crystal; symmetry; theory; bulk modulus B [GPa]; measured
YSc2Mo4Ge2Si2; No. 71; r²SCAN; 138; -
Ba2NiF6; No. 164; r2SCAN+U+rVV10; 86; -
Th2Hf3; No. 57; r²SCAN; 75; -
In2W2O7; No. 14; r²SCAN; 48; -
K2Pt2In; Immm; r2SCAN+rVV10; 52; -
VSi2O6; No. 2; r2SCAN+U; 122; -
Zr3Al2O; No. 213; r²SCAN; 144; -
FeCoSb; No. 216; r²SCAN; 144; -
BiCuO3; No. 161; r²SCAN; 127; -
BaPdPt2; No. 194; r²SCAN; 123; -
RuBO3; No. 167; r²SCAN; 229; -
vanadium nitride; No. 194; r²SCAN; 348; VN (Fm-3m): bulk modulus = 267.7 GPa (film, from elastic constants measured by line-focus acoustic microscopy)
Li3Sb(OH)6Cl2; No. 5; r2SCAN+rVV10; 25; -
HgPb3; No. 221; r²SCAN; 45; -
Ti7WC8; No. 194; r²SCAN; 280; -
W3MoC4; No. 194; r²SCAN; 387; -